Computed values

Task: estimate the TM result for Sb_Te (site 3 of 3) in SnGe2Te3 [P3m1] (16.7% Sb doping).
Answer: calculated gap between filled and empty levels 0.000 eV

Q: What does HSE06 hybrid DFT give for the (110) surface of Hf5VRu4 [P4/mmm] (9.1 Å film)?
A: The magnetic moment is 0.2 μB/atom.

Q: What does PET-OMat-S (machine-learned potential) give for SmScSi [I4/mmm]?
A: The volume is 24 Å³/atom.
Experimentally, it has a volume of 23.48 Å³/atom (diffraction).

Task: estimate the r2SCAN meta-GGA result for BaLaGe2 [Cmcm].
Answer: density 5.784 g/cm³, mean distance to the nearest neighbour 2.963 Å, lattice constant a 4.706 Å, lattice constant b 15.00 Å, lattice constant c 6.857 Å and mean distance from Ge to its 2 nearest neighbours 2.621 Å